Computed values

In experiments on HfFe2 (Fd-3m), the saturation moment per atom is 1.12 μB (4.2 K, saturation magnetization). With r²SCAN, we obtain for C15 HfFe₂ a total magnetic moment per atom of 1.2 μB per atom. Calculations on rhombohedral CsSnI₃ (R3̄) with HSE06 yield a total magnetic moment per atom of 0.0 μB per atom. With r²SCAN, we obtain for monoclinic Mg₂InO₂(BO₃) (P2/m) a total magnetic moment per atom of 0.0 μB per atom. Calculations on triclinic Hg₅O₄Cl₂ (P1̄) with r2SCAN+D4 yield a total magnetic moment per atom of 0.0 μB per atom. With r²SCAN, we obtain for monoclinic YRh₂H₆ (C2/m) a total magnetic moment per atom of 0.0 μB per atom. With r²SCAN, we obtain for orthorhombic B₄CO₄ (Cmc2₁) a total magnetic moment per atom of 0.0 μB per atom. With r²SCAN, we obtain for hexagonal Y₂Cu₂GaGe (P6̄m2) a total magnetic moment per atom of 0.0 μB per atom. Calculations on orthorhombic TeOF₂ (Pca2₁) with r2SCAN+D4 yield a total magnetic moment per atom of 0.0 μB per atom.